DFT results

r²SCAN-L predicts that F (Fmmm) (at 2 GPa) has a computed smallest direct gap of 2.773 eV.
HSE predicts that TiZrC (R-3m) has a density of states within about 0.2 eV of the Fermi level of 0.415 states/eV per atom.
HSE predicts that Cu3BiTe4 (C2/m) has a formation energy of -0.06 eV per atom.
r²SCAN gives SrNbO2 (R-3m) a density of states within about 0.4 eV of the Fermi level of 0.453 states/eV per atom and a highest zone-centre vibration of the computed cell of 451.2 cm⁻¹.
r²SCAN predicts that Pd5CdSe (P4/mmm) has a resistivity at 300 K of 26.3 μΩ cm.
LDA gives Br (R-3m) a lowest optical phonon at the zone centre (negative if imaginary) of -64.53 cm⁻¹.
GGA-PBEsol predicts that hexagonal ZnTe (P63mc) (under uniaxial strain of +1.5% in the [11-20] direction, other dimensions fixed) has a lowest optical phonon at the zone centre (negative if imaginary) of 42.91 cm⁻¹.
PET-OMAD-S+D3(BJ) (machine-learned potential) predicts that Li2TiI6 (R-3) has a shear modulus (Hill average) of 14.28 GPa, a Young's modulus (Hill average) of 35.51 GPa, an elastic constant C11 of 46.75 GPa, an elastic constant C12 of 14.67 GPa, an elastic constant C13 of 11.35 GPa and an elastic constant C33 of 40.26 GPa.
LDA predicts that CdI2-type VI2 (+3% uniaxial strain parallel to [1-100]) has a lowest optical phonon at the zone centre (negative if imaginary) of 96.13 cm⁻¹.
GGA-PBEsol predicts that Mg3ZnO2S2 (C2) has a bulk modulus of 88 GPa.
HSE gives CdHgZn2Te4 (Cm) (-1% uniaxial strain parallel to [100]) a computed band gap of 1.26 eV.
r²SCAN predicts that In3AlAs4 (Pmm2) has a volume of 26.9 Å³ per atom.
LDA gives MgCd2S2Se (Imm2) (at 2 GPa) a volume of 23.7 Å³ per atom.
HSE06+D3 gives AgNCO (Cmcm) (remark: doubtful: it relaxed to a cell whose proportions differ from the given one's by over 8%) a computed band gap of 3.60 eV. In the lab, it shows an optical gap of 4.0 eV (optical).
LDA predicts that famatinite-type In3GaAs4 has a formation energy of -0.23 eV per atom.
r²SCAN predicts that CaMnSn (P4/nmm) (remark: not the ground state) has a formation energy of -0.48 eV per atom.
PET-MAD-S 1.6 (machine-learned potential) gives BAl2N3 (Cc) (biaxially strained by +1% in the (100) plane) a volume of 8.9 Å³ per atom.
PET-OMat-S+D3(BJ) (machine-learned potential) gives Li2AcGaSe3S (Cm) (remark: without LO-TO splitting) a highest zone-center phonon frequency of 378 cm⁻¹.
r²SCAN predicts that AgCuAl2Te4 (I-4) (remark: without LO-TO splitting) has a highest zone-center phonon frequency of 320 cm⁻¹.
PET-MAD-S 1.6 (machine-learned potential) predicts that face-centered cubic Ir (under uniaxial strain of +1.6% in the [110] direction, other dimensions fixed) has an energy relative to the unstrained cell of 5.924 meV/atom and a uniaxial stress, positive in tension of 8.021 GPa.
rSCAN predicts that GaAlNP (Pmc21) has a computed band gap of 0.58 eV.
r²SCAN predicts that Be2Mg2OTe3 (P-4m2) has a volume of 22.3 Å³ per atom.
r²SCAN gives SnSi7 (P-4m2) a lowest optical phonon at the zone centre (negative if imaginary) of 82.75 cm⁻¹, a mean lattice thermal conductivity at 300 K of 48.15 W/(m K), a lattice thermal conductivity across the c axis at 300 K of 57.86 W/(m K), a lattice thermal conductivity along the c axis at 300 K of 28.74 W/(m K) and a mean lattice thermal conductivity at 300 K with a single isotope of each element of 52.52 W/(m K).
GGA-PBEsol gives SnSi3 (Imm2) (remark: doubtful: the gap is so narrow that the bands may be crossed or inverted) a computed band gap of 0.08 eV.
PET-OMAD-S (machine-learned potential) predicts that AlIn2As3 (P6322) has a bulk modulus of 70 GPa.
HSE predicts that Mn3Fe5 (R32) has a density of states within about 0.4 eV of the Fermi level of 0.454 states/eV per atom, a spin polarisation near the Fermi level of -44.75 %, a highest zone-centre vibration of the computed cell of 337.5 cm⁻¹ and a largest spin moment on one atom of 4.013 μB.
r²SCAN gives SrAgLiSi2 (I-4m2) a resistivity times mean free path, ρλ (along c) of 13.24 10⁻¹⁶ Ω m².
HSE predicts that Cu2CdTiS2Se2 (C2) has a computed smallest direct gap of 1.760 eV.
WC predicts that SnGeO3 (R3m) has a formation energy of -1.34 eV per atom.
mBEEF predicts that TaNb3C2Sb2 (P3m1) has a formation energy of -0.43 eV per atom.
LDA gives NbIrCo (P63/mmc) a density of states within about 0.2 eV of the Fermi level of 0.776 states/eV per atom.
SG4 gives bcc Nb (biaxially strained by -2% in the (001) plane) a resistivity times mean free path, ρλ (in the basal plane) of 3.720 10⁻¹⁶ Ω m², a resistivity times mean free path, ρλ (along c) of 3.881 10⁻¹⁶ Ω m², an energy relative to the unstrained cell of 13.12 meV/atom and a mean in-plane stress, positive in tension of -5.747 GPa.